Task: estimate the DFT (PBEsol) result for Mg3SnS4 (P4/mmm).
Answer: lowest optical-branch frequency at the BZ center (negative for an imaginary mode) 66.06 1/cm

Q: What does PET-OMat-S (machine-learned potential) give for rhombohedral Zr2WTa3 (R-3m, no. 166) (remark: without LO-TO splitting)?
A: The highest phonon wavenumber at q = 0 (without LO–TO splitting) is 227 1/cm.

Task: estimate the HSE06 hybrid DFT result for trigonal In2AlN2Sb (P3m1, no. 156) (remark: doubtful: it includes the strain energy of another functional's geometry).
Answer: E_form -0.1 eV atom⁻¹

Task: estimate the DFT (PBEsol) result for orthorhombic Li5NCl2 (Immm, no. 71) (remark: without LO-TO splitting).
Answer: highest phonon wavenumber at q = 0 (without LO–TO splitting) 759 1/cm

Q: What does DFT (PBEsol) give for MgZn5CdS7 (Cm)?
A: The bulk modulus B_0 is 72 GPa.

Task: estimate the SevenNet-0 (machine-learned potential) result for cubic perovskite SrFeO3 (under biaxial strain of -3% in the (110) plane).
Answer: strain energy E_s 14.57 meV/atom and mean biaxial stress (tension positive) -6.990 GPa

Task: estimate the HSE06 hybrid DFT result for tetragonal Ca4PbTe5 (I4/mmm, no. 139).
Answer: calculated electronic band gap 1.7 eV

Q: What does DFT (PBEsol) give for Rb2CaMgBi2 (P-4m2)?
A: The θ_D^el is 148.2 K.

Task: estimate the DFT-LDA result for tetragonal Ta4CoSi (I422, no. 97).
Answer: atomic volume 15 Å³/atom

Task: estimate the r2SCAN+rVV10 result for tetragonal Ag2Bi2O2SSe (P4mm, no. 99) (remark: doubtful).
Answer: lowest optical-branch frequency at the BZ center (negative for an imaginary mode) 33.71 1/cm

Task: estimate the WC result for rhombohedral Cd4PbS5 (R3m, no. 160).
Answer: calculated lowest direct bandgap 1.333 eV

Q: What does r2SCAN+D3(BJ) give for rhombohedral Sb2Se2Te (R3m, no. 160) (+2.4% [1-100] uniaxial strain)?
A: The lattice parameter a is 4.181 angstrom, the c lattice constant is 29.25 angstrom, the density is 6.042 g/cm3, the mean NN distance is 2.893 angstrom, the minimum first-shell distance around Te is 2.962 angstrom and the longest Te–neighbour distance in the first coordination sphere is 2.967 angstrom.
Experiment gives unstrained Sb2Se2Te (R3m) a = 4.112, c = 29.495 Å (diffraction).

Q: What does SevenNet-l3i5 (machine-learned potential) give for orthorhombic TiCu2 (Cmcm, no. 63)?
A: The total energy with respect to the P6/mmm structure is -9.94 meV/atom.

Q: What does PET-OMat-S (machine-learned potential) give for tetragonal Cu2HgO4 (I41/amd, no. 141)?
A: The elastic stiffness constant C11 is 145.8 GPa, the elastic stiffness constant C12 is 30.53 GPa, the elastic stiffness constant C13 is 28.70 GPa, the elastic stiffness constant C33 is 41.76 GPa and the elastic stiffness constant C44 is 13.45 GPa.

Q: What does DFT (PBEsol) give for SrLaAg2Ge2 (P-3m1)?
A: The atomic volume is 24 Å³/atom.

Q: What does DFT-LDA give for rhombohedral In5PAsSb3 (R3m, no. 160)?
A: The atomic volume is 31 Å³/atom.